Calculations on VMoIr6 (P-6m2, hexagonal) with r2SCAN yield an ωp of 4.96 eV, a square root of the mean-square Fermi velocity of 5.27 ×10⁵ m/s, a ρλ of 11.4 ×10⁻¹⁶ Ω m², a minimum plasma frequency of 4.87 eV, a plasma frequency along the direction where it is highest of 5.12 eV and a figure of merit ρλ along the optimal transport axis of 10.5 ×10⁻¹⁶ Ω m².
With r2SCAN, we obtain for Ni6Ga2N (P4/mmm, tetragonal) an ωp of 2.87 eV, a square root of the mean-square Fermi velocity of 2.15 ×10⁵ m/s, a ρλ of 14.7 ×10⁻¹⁶ Ω m², a minimum plasma frequency of 2.39 eV, a plasma frequency along the direction where it is highest of 3.08 eV and a figure of merit ρλ along the optimal transport axis of 12.7 ×10⁻¹⁶ Ω m².
Calculations on Sr8PtN4 (R-3m, rhombohedral) with r2SCAN+rVV10 yield an ωp of 0.97 eV, a square root of the mean-square Fermi velocity of 2.89 ×10⁵ m/s, a ρλ of 153 ×10⁻¹⁶ Ω m², a minimum plasma frequency of 0.69 eV, a plasma frequency along the direction where it is highest of 1.08 eV and a figure of merit ρλ along the optimal transport axis of 123 ×10⁻¹⁶ Ω m².
Calculations on Ba2PdAg3 (Fmmm, orthorhombic) with r2SCAN yield an ωp of 3.73 eV, a square root of the mean-square Fermi velocity of 6.34 ×10⁵ m/s, a ρλ of 23.7 ×10⁻¹⁶ Ω m², a minimum plasma frequency of 2.99 eV, a plasma frequency along the direction where it is highest of 4.13 eV and a figure of merit ρλ along the optimal transport axis of 19.1 ×10⁻¹⁶ Ω m².
With r2SCAN, we obtain for Nb2MoPd (P4/mmm, tetragonal) an ωp of 5.41 eV, a square root of the mean-square Fermi velocity of 4.58 ×10⁵ m/s, a ρλ of 8.33 ×10⁻¹⁶ Ω m², a minimum plasma frequency of 5.04 eV, a plasma frequency along the direction where it is highest of 6.08 eV and a figure of merit ρλ along the optimal transport axis of 7.04 ×10⁻¹⁶ Ω m².
With r2SCAN, we obtain for Pd12Cu6Al (R-3, rhombohedral) an ωp of 3.55 eV, a square root of the mean-square Fermi velocity of 3.22 ×10⁵ m/s, a ρλ of 17.2 ×10⁻¹⁶ Ω m², a minimum plasma frequency of 3.09 eV, a plasma frequency along the direction where it is highest of 4.32 eV and a figure of merit ρλ along the optimal transport axis of 12.3 ×10⁻¹⁶ Ω m².
Calculations on Al (aluminium) (P4132, cubic) with r2SCAN yield an ωp of 7.12 eV, a square root of the mean-square Fermi velocity of 8.98 ×10⁵ m/s and a ρλ of 9.32 ×10⁻¹⁶ Ω m². In the lab, Al (Fm-3m) shows a plasma energy of 12.5 eV (298 K, intraband Drude strength, optical) and a product of resistivity and mean free path of 7.6 10⁻¹⁶ Ω m² (single crystal, by Fuchs' model, residual resistivity against thickness).
Calculations on La2Ir4ZnSi3 (P-4m2, tetragonal) with r2SCAN yield an ωp of 3.65 eV, a square root of the mean-square Fermi velocity of 3.80 ×10⁵ m/s, a ρλ of 15.5 ×10⁻¹⁶ Ω m², a minimum plasma frequency of 2.87 eV, a plasma frequency along the direction where it is highest of 3.99 eV and a figure of merit ρλ along the optimal transport axis of 13.6 ×10⁻¹⁶ Ω m².
With r2SCAN, we obtain for Mg2NbRh3 (P4/mmm, tetragonal) an ωp of 2.89 eV, a square root of the mean-square Fermi velocity of 3.94 ×10⁵ m/s, a ρλ of 25.5 ×10⁻¹⁶ Ω m², a minimum plasma frequency of 2.87 eV, a plasma frequency along the direction where it is highest of 2.92 eV and a figure of merit ρλ along the optimal transport axis of 24.9 ×10⁻¹⁶ Ω m².
Calculations on NaCuCrS3 (P21/m, monoclinic) with r2SCAN yield an ωp of 1.68 eV, a square root of the mean-square Fermi velocity of 2.50 ×10⁵ m/s, a ρλ of 46.5 ×10⁻¹⁶ Ω m², a minimum plasma frequency of 0.40 eV, a plasma frequency along the direction where it is highest of 2.63 eV and a figure of merit ρλ along the optimal transport axis of 19.4 ×10⁻¹⁶ Ω m².
With r2SCAN, we obtain for HoNiGa4 (Cmcm) an ωp of 4.83 eV, a square root of the mean-square Fermi velocity of 7.09 ×10⁵ m/s, a ρλ of 16.1 ×10⁻¹⁶ Ω m², a minimum plasma frequency of 3.62 eV, a plasma frequency along the direction where it is highest of 5.57 eV and a figure of merit ρλ along the optimal transport axis of 12.8 ×10⁻¹⁶ Ω m².
Calculations on Ti6C4As (Cmcm, orthorhombic) with r2SCAN yield an ωp of 2.39 eV, a square root of the mean-square Fermi velocity of 3.48 ×10⁵ m/s, a ρλ of 31.2 ×10⁻¹⁶ Ω m², a minimum plasma frequency of 1.56 eV, a plasma frequency along the direction where it is highest of 2.76 eV and a figure of merit ρλ along the optimal transport axis of 22.1 ×10⁻¹⁶ Ω m².
Calculations on CsOsRhP2 (I-4m2, tetragonal) with r2SCAN yield an ωp of 2.61 eV, a square root of the mean-square Fermi velocity of 4.85 ×10⁵ m/s, a ρλ of 37.5 ×10⁻¹⁶ Ω m², a minimum plasma frequency of 0.75 eV, a plasma frequency along the direction where it is highest of 3.16 eV and a figure of merit ρλ along the optimal transport axis of 26.3 ×10⁻¹⁶ Ω m².
With r2SCAN, we obtain for Y6Rh2N (P21/c) an ωp of 1.88 eV, a square root of the mean-square Fermi velocity of 2.00 ×10⁵ m/s, a ρλ of 30.3 ×10⁻¹⁶ Ω m², a minimum plasma frequency of 1.67 eV, a plasma frequency along the direction where it is highest of 2.00 eV and a figure of merit ρλ along the optimal transport axis of 28.6 ×10⁻¹⁶ Ω m².
With r2SCAN, we obtain for Sc8MnZn2 (C2/m) an ωp of 1.21 eV, a square root of the mean-square Fermi velocity of 1.38 ×10⁵ m/s, a ρλ of 48.8 ×10⁻¹⁶ Ω m², a minimum plasma frequency of 1.06 eV, a plasma frequency along the direction where it is highest of 1.33 eV and a figure of merit ρλ along the optimal transport axis of 40.0 ×10⁻¹⁶ Ω m².
Calculations on BaAg2Sn2 (I4/mmm, tetragonal) with r2SCAN yield an ωp of 5.18 eV, a square root of the mean-square Fermi velocity of 8.88 ×10⁵ m/s, a ρλ of 16.7 ×10⁻¹⁶ Ω m², a minimum plasma frequency of 4.66 eV, a plasma frequency along the direction where it is highest of 6.08 eV and a figure of merit ρλ along the optimal transport axis of 13.3 ×10⁻¹⁶ Ω m².